| formula | space group | case | observed | functional | remark | result |
|---|---|---|---|---|---|---|
| tetragonal LiNaKAsS4 | I-4, no. 82 | - | - | PBEsol | - | effective mass of electrons 0.85 mₑ |
| W2TaSi2C5 | P3m1 | - | - | r2SCAN | - | ΔE_f 0.19 eV/atom |
| NiSe2 | P-3m1 | -1.2% biaxial strain in the (0001) plane | unstrained NiSe2 (Pa-3): volume 17.65 Å³/atom (diffraction) | vdW-DF-cx | - | atomic volume 18.0 Å³ per atom |
| trigonal RuOsSrO6 | P312, no. 149 | - | - | r2SCAN | doubtful: the cells may be in different spin or electronic states, so their differences needn't come from the stated change; without LO-TO splitting | ω_max(Γ) 694 cm⁻¹ |
| orthorhombic Mo5Cu | Cmmm, no. 65 | in the TiMo5 lattice | - | r2SCAN | - | density of states within about 0.2 eV of the Fermi energy 1.105 states/eV per atom |
| NaBa4AuC2O10 | I-42m | at 12 GPa | - | r2SCAN | - | unit-cell parameter a 5.730 Å; length of lattice vector c 14.67 Å; crystal density 6.575 g/cm³; average nearest-neighbor distance ⟨d_NN⟩ 1.821 Å; average distance from the Au site to its 4 nearest neighbors 1.952 Å |
| orthorhombic ZrHfC | Pmn21, no. 31 | - | - | PET-OMat-S (machine-learned potential) | - | bulk elastic modulus 164 GPa |
| trigonal HgPb2SSe2 | P3m1, no. 156 | - | - | WC | doubtful | orientationally averaged effective hole mass (harmonic average) 0.201 mₑ |
| tetragonal Zn2Cu4Y | I4/mmm, no. 139 | - | - | BLYP | doubtful: it includes the strain energy of another functional's geometry | ΔE_f -0.20 eV/atom |
| MgPt2In | Cmcm | - | - | WC | - | ΔE_f -0.66 eV/atom |
| wurtzite ZnTe | P63mc | +2% biaxial strain in the (11-20) plane | - | PBEsol | - | ΔE vs. the undeformed cell 6.529 meV per atom; ⟨σ_∥⟩ (tension positive) 1.849 GPa |
| defect chalcopyrite magnesium gallium selenide | - | - | - | LDA | - | orientationally averaged effective hole mass (harmonic average) 0.334 mₑ |
| rhombohedral CoKS2 | R3m, no. 160 | - | - | HSE06 | - | ΔE_f -0.79 eV/atom |
| monoclinic ScInCu2O4 | C2/m, no. 12 | in the Cu2InAlO4 lattice | - | GW (G0W0 from HSE06) | - | calculated band gap 3.26 eV |
| hexagonal NbZr2B6 | P6/mmm, no. 191 | - | - | r2SCAN | - | atomic volume 9.9 Å³ per atom |
| trigonal diphosphorus triselenide | P-3m1, no. 164 | - | - | r2SCAN+D3(BJ) | doubtful: the gap is so narrow that the bands may be inverted | orientationally averaged effective hole mass (harmonic average) 0.327 mₑ |
| Ga4N3As | P3m1 | - | - | HSE06 | - | atomic volume 13.8 Å³ per atom |
| monoclinic magnesium antimonate | C2/m, no. 12 | - | - | HSE06 | - | lowest optical phonon frequency at Γ (imaginary shown as negative) -88.50 cm⁻¹ |
| orthorhombic AuCs2As | Cmcm, no. 63 | (001) in-plane biaxial strain of -0.75% | - | r2SCAN | - | lowest optical phonon frequency at Γ (imaginary shown as negative) 30.28 cm⁻¹ |
| tetragonal VZnAgO4 | I-4, no. 82 | - | - | PBEsol | - | atomic volume 14.9 Å³ per atom |
| hexagonal AlCu2Ba | P63/mmc, no. 194 | - | - | PET-OMat-S (machine-learned potential) | - | lowest optical phonon frequency at Γ (imaginary shown as negative) 35.13 cm⁻¹ |
| orthorhombic VKBr5Cl | Imm2, no. 44 | - | - | PBEsol | doubtful: the cell and its end members may not have kept one structure | alloy formation enthalpy from the F-43m parent compounds KVCl6 and KVBr6 -7.889 meV per atom |
| MoWSi4 | Cmmm | on the lattice of MoWGe4 | - | PET-MAD-S 1.6 (machine-learned potential) | without LO-TO splitting | ω_max(Γ) 349 cm⁻¹ |
| NaAuCdSiS2Se2 | P1 | - | - | PET-MAD-S 1.6 (machine-learned potential) | - | ΔE_f -0.69 eV/atom |